Simulation summary

- GeSSe [Cc]: optB88-vdW formation energy -0.33 eV/atom
- TiPdGe [F-43m]: DFT (LDA) hole mass (harmonic mean over directions) 0.819 m_e, shear modulus (Hill average) 58.38 GPa, Young's modulus (Hill average) 156.4 GPa, elastic constant C11 209.5 GPa, elastic constant C12 138.6 GPa
- famatinite-type In3GaAs4 [I-42m]: DFT-PBEsol formation energy -0.22 eV/atom
- TaN [P-62m], +1.6% biaxial strain in the (0001) plane: HISS+SOC volume 11.4 Å³/atom [lab value: unstrained TaN (P-62m): volume = 11.34 Å³/atom (diffraction)]